{"formula": "Ti16ReC8As7", "sg": "P-6m2", "xc": "r2SCAN", "energy of formation [eV per atom]": -0.9}
{"formula": "La4Sc4BO11", "sg": "C2/m", "xc": "r2SCAN", "net moment [μB per atom]": 0.0}
{"formula": "Cu2BeSnTe4", "sg": "Pc", "case": "(010) surface", "xc": "r2SCAN+rVV10", "semilocal electron affinity [eV]": 4.48, "semilocal ionisation energy [eV]": 4.72}
{"formula": "Hf4CuGe4", "sg": "C2/m", "case": "(20-1) surface", "xc": "r2SCAN", "surface energy [J/m²]": 1.4}
{"formula": "YbMg2Bi2", "sg": "P-3m1", "experimental value": "band gap 0.3 eV (powder, thermal gap from Arrhenius fit of intrinsic resistivity)", "xc": "HSE06", "computed band gap [eV]": 0.8}
{"formula": "Sc6GeS3", "sg": "C2/m", "case": "(10-1) surface", "xc": "r2SCAN", "work function [eV]": 3.4}
{"formula": "Ag8PtIn7Te8Se8", "sg": "P1", "xc": "HSE06", "computed band gap [eV]": 0.4}
{"formula": "YAu3(NO2)4(NO3)16", "sg": "P-1", "case": "(10-1) surface", "xc": "r2SCAN+rVV10", "surface energy [J/m²]": 0.2}
{"formula": "MnFe4Si3", "sg": "Amm2", "xc": "r2SCAN", "energy of the cheapest swap of two unlike atoms [eV]": -0.23}
{"formula": "quadruple perovskite LaCu3Ru4O12", "xc": "PBEsol", "volume [Å³ per atom]": 10}
{"formula": "ordered In0.875Al0.125As", "sg": "F-43m", "xc": "HSE06+D3", "energy of formation [eV per atom]": -0.3}
{"formula": "orthorhombic distrontium silicide", "sg": "Pnma", "case": "(001) surface", "xc": "RPBE", "adsorption energy of C by RPBE [eV]": 2.72}
{"formula": "PrCuGa3", "sg": "I4mm", "xc": "r2SCAN+rVV10", "shear modulus [GPa]": 53, "Young's modulus [GPa]": 133}
{"formula": "orthorhombic lanthanum iron oxide", "sg": "Pnma", "case": "ion: H, by: interstitial, directions: 3", "xc": "a learned potential (on structures that it relaxed and DFT didn't)", "migration barrier for interstitial H in all three directions, by a learned potential [eV]": 0.50}
{"formula": "PrCuSn", "sg": "P63mc", "xc": "r2SCAN", "energy of formation [eV per atom]": -0.6}
{"formula": "rubidium tetraperoxotantalate (Rb3Ta(O2)4)", "sg": "I-42m", "xc": "r2SCAN+rVV10", "share of the equilibrium shape on {001} [%]": 6.8}
{"formula": "Cu2CdSnTeS3", "sg": "Cm", "xc": "r2SCAN+rVV10", "net moment [μB per atom]": 0.0}
{"formula": "AgIn2AsTe2", "sg": "I-4m2", "case": "(001) surface, a different cut", "xc": "r2SCAN+rVV10", "remark": "may be polar", "surface energy [J/m²]": 0.9}
{"formula": "Ta24W7Ge", "sg": "Fm-3m", "xc": "r2SCAN", "density [g/cm³]": 17.07, "energy above competing phases [meV/atom]": 54, "cohesive energy [eV/atom]": 7.87, "states at Fermi level [per eV per atom]": 0.84}
{"formula": "Y2Mo4O15", "sg": "P21/c", "case": "(100) surface", "xc": "r2SCAN", "remark": "may be polar", "surface energy [J/m²]": 0.8}
{"formula": "NaAg15Al16Se8S24", "sg": "P1", "case": "(1-10) surface", "xc": "r2SCAN", "surface energy [J/m²]": 0.6}
{"formula": "AgBe16Sn15As32", "sg": "P-4", "xc": "r2SCAN", "net moment [μB per atom]": 0.0}
{"formula": "germanium(II) telluride (GeTe)", "sg": "Cmcm", "experimental value": "GeTe (R3m): optical gap 0.8 eV (crystalline, approximate absorption edge, probably Burstein-shifted above the true gap)", "xc": "r2SCAN+D4", "computed band gap [eV]": 0.0}
{"formula": "wurtzite MgTe", "sg": "P63mc", "experimental value": "band gap 3.49 eV (β, wurtzite, direct)", "xc": "r2SCAN", "computed band gap [eV]": 3.1}
{"formula": "Nb3GaC2", "sg": "P63/mmc", "xc": "r2SCAN", "volume [Å³ per atom]": 13}
{"formula": "Zr3Ti2Si3", "sg": "P63/mcm", "case": "wavelength: 633, thickness: 10", "xc": "r2SCAN, for the best-conducting or the mean polarisation", "remark": "above a zero of ε1 at 0.53 eV that is too damped to count", "energy of the lowest plasmon for the best-conducting or the mean polarisation [eV]": 17.56}
{"formula": "CuAu-ordered GaAlAs2", "sg": "P-4m2", "xc": "HSE06+D3", "computed band gap [eV]": 2.0}
{"formula": "Ba7Al4Ge9", "sg": "Fmm2", "case": "(121) surface", "xc": "r2SCAN", "surface energy [J/m²]": 0.6}
{"formula": "InSiS3", "sg": "P-31m", "xc": "QSGW with the vertex", "band gap by QSGW with the vertex [eV]": 2.52, "least direct gap by QSGW with the vertex [eV]": 3.37}
{"formula": "Ti3Rh5", "sg": "Pbam", "case": "(010) surface", "xc": "r2SCAN", "surface energy [J/m²]": 2.4}
{"formula": "Cu2Mn3O8", "sg": "C2/m", "xc": "r2SCAN+U", "bulk modulus [GPa]": 159}
{"formula": "La7Ag8GaO16", "sg": "Cm", "xc": "B3LYP", "net moment [μB per atom]": 0.0}